{"formula": "MgTiN₂", "sg": "R3̄m, #166", "xc": "r2SCAN+rVV10", "volume per atom [Å³/atom]": 9.7}
{"formula": "alpha-B₆O", "xc": "r2SCAN+rVV10", "volume per atom [Å³/atom]": 7.3, "lab value": "volume 7.37 Å³/atom (diffraction)"}
{"formula": "RbBaMn₄As₄", "sg": "P4/mmm, #123", "xc": "r2SCAN", "volume per atom [Å³/atom]": 24.1}
{"formula": "ZrVTc", "sg": "Imma, #74", "xc": "r2SCAN", "volume per atom [Å³/atom]": 16.7}
{"formula": "CuIn12V3O28", "sg": "Imm2", "xc": "r2SCAN", "volume per atom [Å³/atom]": 11.8}
{"formula": "BaZnOS", "sg": "Cmcm, #63", "xc": "r2SCAN+rVV10", "volume per atom [Å³/atom]": 19.2, "lab value": "volume 19.47 Å³/atom (240 K, diffraction)"}
{"formula": "Re₃Fe", "sg": "I4/mmm, #139", "xc": "r2SCAN", "volume per atom [Å³/atom]": 14.0}
{"formula": "LaRhPt2", "sg": "R-3m", "xc": "r2SCAN", "volume per atom [Å³/atom]": 18.9}
{"formula": "beta-LiGaO₂", "xc": "r2SCAN+rVV10", "volume per atom [Å³/atom]": 10.6, "lab value": "volume 10.75 Å³/atom (diffraction)"}
{"formula": "LaPdSb₂", "sg": "P4/nmm, #129", "xc": "r2SCAN", "volume per atom [Å³/atom]": 26.0}
{"formula": "Sr₂Pb₂CuFeO₆", "sg": "Pmc2₁, #26", "xc": "r2SCAN+U", "volume per atom [Å³/atom]": 15.7, "lab value": "volume 15.34 Å³/atom (diffraction)"}
{"formula": "LuScO2I2", "sg": "Pmm2", "xc": "r2SCAN+rVV10", "volume per atom [Å³/atom]": 24.3}
{"formula": "Zr₃AlC₂", "sg": "P3̄m1, #164", "xc": "r2SCAN+rVV10", "volume per atom [Å³/atom]": 15.8}
{"formula": "Ga₇Sn₈OsF₄₀", "sg": "P1̄, #2", "xc": "r2SCAN", "volume per atom [Å³/atom]": 14.0}
{"formula": "Na₂SiP₂", "sg": "Ibam, #72", "xc": "r2SCAN", "volume per atom [Å³/atom]": 21.7}
{"formula": "Sn₂₄Ge₇O₃₇(SeO₃)", "sg": "P1, #1", "xc": "r2SCANh", "volume per atom [Å³/atom]": 16.8}
{"formula": "Zr5Bi", "sg": "P-62m", "xc": "r2SCAN", "volume per atom [Å³/atom]": 23.4}
{"formula": "PbSn₃Te₄", "sg": "R3m, #160", "case": "no spin", "xc": "HSEsol", "volume per atom [Å³/atom]": 31.9}
{"formula": "K₃Ir₂Zn₇", "sg": "I4/mmm, #139", "xc": "r2SCAN+rVV10", "volume per atom [Å³/atom]": 25.7}
{"formula": "BaSi2-type SrGe₂", "xc": "r2SCAN+rVV10", "volume per atom [Å³/atom]": 26.6, "lab value": "SrGe2 (P-3m1): volume 25.11 Å³/atom (diffraction)"}
{"formula": "BaPdTl", "sg": "Pbcm", "xc": "r2SCAN", "volume per atom [Å³/atom]": 28.7}
{"formula": "CsSrP", "sg": "Pnma, #62", "xc": "r2SCAN", "volume per atom [Å³/atom]": 35.5}
{"formula": "Bi₅CuS₈", "sg": "C2, #5", "xc": "r2SCAN", "volume per atom [Å³/atom]": 24.8}
{"formula": "rock salt TiN", "xc": "r2SCANh", "volume per atom [Å³/atom]": 9.4, "lab value": "volume 9.49 Å³/atom (diffraction)"}
{"formula": "orthorhombic Ba₂In₂O₅", "xc": "r2SCAN+rVV10", "volume per atom [Å³/atom]": 16.8, "lab value": "volume 16.97 Å³/atom (diffraction)"}
{"formula": "Hf2ZnSb3", "sg": "P-4m2", "xc": "r2SCAN", "volume per atom [Å³/atom]": 22.1}
{"formula": "Sr₄Ta₂O₉", "sg": "P3̄c1, #165", "xc": "r2SCAN+rVV10", "volume per atom [Å³/atom]": 15.1}
{"formula": "Ni2Bi3", "sg": "C2/m", "xc": "r2SCAN", "volume per atom [Å³/atom]": 21.8}
{"formula": "LiCrTiO₄", "sg": "P4₃22, #95", "xc": "r2SCAN+U", "volume per atom [Å³/atom]": 10.3}
{"formula": "Sr₄Ga₃Si", "sg": "Pmm2, #25", "xc": "r2SCAN", "volume per atom [Å³/atom]": 30.3}
{"formula": "CaGe(BO₃)₂", "sg": "R3̄, #148", "xc": "HSE06", "volume per atom [Å³/atom]": 10.0}
{"formula": "Mg₂Rh₃Si", "sg": "R3̄m, #166", "xc": "r2SCAN", "volume per atom [Å³/atom]": 15.2}